Y3Pd4 (R-3): calculated and measured properties

### Formation energy
| source | value | notes |
|---|---|---|
| DFT-PBEsol | -0.901 eV/atom | calculated |
| DFT-r2SCAN | -0.934 eV/atom | calculated |
| PET-OMat-S (machine-learned potential) | -0.924 eV/atom | calculated |
| measured | -649.6 kJ/mol, or -0.9618 eV/atom | formation enthalpy, powder, direct synthesis calorimetry at 1473 K |